DFT results

| compound | symmetry | case | method | volume per atom [A^3/atom] | experiment |
|---|---|---|---|---|---|
| ZrOHCl | Pmm2 | -1.6% biaxial strain in the (001) plane | PBE | 14.0 | - |
| CsCl-type CoSi | - | - | PBEsol | 10.4 | - |
| orthorhombic ZrTaSi2 | No. 47 | - | PET-OMat-S (machine-learned potential) | 16.9 | - |
| orthorhombic SiSn | No. 51 | -1.2% equibiaxial strain in (100) | PBEsol | 26.2 | - |
| hexagonal MgS | No. 186 | - | r2SCAN | 22.6 | MgS (Fm-3m): volume = 17.61 Å³/atom (diffraction) |
| orthorhombic K2NaGaAs2 | No. 72 | -2% equibiaxial strain in (001) | PBEsol | 26.2 | unstrained K2NaGaAs2 (Ibam): volume = 27.31 Å³/atom (diffraction) |
| monoclinic Sn6SSe3Te2 | No. 12 | +1.2% equibiaxial strain in (001) | PBEsol | 27.8 | - |
| cubic Mo4GaSe8 | - | - | MACE-MPA-0 (machine-learned potential) | 21.0 | volume = 20.20 Å³/atom (100 K, diffraction) |